[PBEsol] La2NiSiSe6 [P4/mmm], at 5 GPa: volume per atom = 20.7 Å³ per atom
[LDA] hcp Al [P63/mmc]: volume per atom = 16.0 Å³ per atom; vs experiment: Al (Fm-3m): volume = 16.60 Å³/atom (diffraction)
[r2SCAN] chalcopyrite silver indium telluride: volume per atom = 34.0 Å³ per atom; vs experiment: volume = 33.02 Å³/atom (diffraction)
[MACE-MPA-0 (machine-learned potential)] Ta2CN [P3m1], -2% biaxial strain in the (0001) plane: volume per atom = 12.8 Å³ per atom
[LDA] VZrS2Te2 [P-6m2] (remark: doubtful): volume per atom = 20.4 Å³ per atom
[r2SCAN+D3(BJ)] alpha-tin monoxide [P4/nmm], -1.2% isotropic strain within the (001) plane: volume per atom = 16.9 Å³ per atom; vs experiment: unstrained SnO (P4/nmm): volume = 17.46 Å³/atom (diffraction)
[LDA] AlF3 (aluminium fluoride) [Pm-3m], +1% isotropic strain within the (001) plane: volume per atom = 11.6 Å³ per atom; vs experiment: unstrained AlF3 (R-3c): volume = 10.92 Å³/atom (diffraction)
[PET-OMat-S (machine-learned potential)] Cd3Be3S5Te [P3m1]: volume per atom = 21.3 Å³ per atom
[PET-MAD-S 1.6 (machine-learned potential)] GaAl3N4 [Pm], Pm order with 33% unlike pairs: volume per atom = 10.7 Å³ per atom
[PBE] 14H-SiC [P3m1], +1% biaxial strain in the (10-10) plane: volume per atom = 10.7 Å³ per atom; vs experiment: unstrained SiC (P3m1): volume = 10.35 Å³/atom (diffraction)
[LDA] CuAu-I-type GaAs0.5Sb0.5: volume per atom = 25.0 Å³ per atom
[PET-OMat-S (machine-learned potential)] V3Al2N [P4132]: volume per atom = 12.1 Å³ per atom
[LDA] CuSnO2 [P4mm] (remark: doubtful: it relaxed to a cell whose proportions differ from the given one's by over 8%): volume per atom = 13.6 Å³ per atom
[SevenNet-0 (machine-learned potential)] cubic perovskite SrFeO3 [Pm-3m]: volume per atom = 12.0 Å³ per atom
[PET-OMat-S (machine-learned potential)] PtAg3 [Cmmm]: volume per atom = 17.1 Å³ per atom
[PBE] fluorite-type nickel disilicide, uniaxial strain ∥ [001]: +1.2%: volume per atom = 13.5 Å³ per atom; vs experiment: unstrained NiSi2 (Fm-3m): volume = 13.17 Å³/atom (diffraction)
[PBE] orthorhombic tridymite (silica) [C2221], uniaxial strain ∥ [100]: +1%: volume per atom = 15.9 Å³ per atom; vs experiment: unstrained SiO2 (C2221): volume = 15.08 Å³/atom (diffraction)
[PBEsol] Ni5AuZn6 [Pmmm], uniaxial strain ∥ [100]: +0.5%: volume per atom = 12.1 Å³ per atom
[optB88-vdW] Sn2Ge2SSe3 [Pm], at 2 GPa: volume per atom = 25.1 Å³ per atom
[PBEsol] ZnCd5Te6 [P31m], +1% isotropic strain within the (0001) plane: volume per atom = 33.5 Å³ per atom
[PBEsol] FeNiO2 [C2/m]: volume per atom = 9.1 Å³ per atom
[PBEsol] ordered HgSe0.5Te0.5 [R3m]: volume per atom = 31.8 Å³ per atom
[AM05] WS2 [P21/c], -3% uniaxial strain along [001]: volume per atom = 16.3 Å³ per atom; vs experiment: unstrained WS2 (R3m): volume = 17.74 Å³/atom (diffraction)
[PET-OMat-S+D3(BJ) (machine-learned potential)] GaVC2 [P63mc]: volume per atom = 12.0 Å³ per atom